{"formula": "Co3 H2 K2 O10 V2", "sg": "C2/m", "xc": "r2SCAN+U", "volume per atom [Å³ per atom]": 12.1}
{"formula": "Ga1 O6 Os2", "sg": "P4_2/mnm", "xc": "DFT (PBEsol)", "volume per atom [Å³ per atom]": 10.4}
{"formula": "Zr8Au4C3", "sg": "R-3m", "xc": "DFT (r2SCAN)", "volume per atom [Å³ per atom]": 18.3}
{"formula": "ZnAl2S4 (zinc aluminum sulfide)", "sg": "I-42m", "measured": "ZnAl2S4 (Fd-3m): volume 17.88 Å³/atom (diffraction)", "xc": "DFT (r2SCAN)", "volume per atom [Å³ per atom]": 20.7}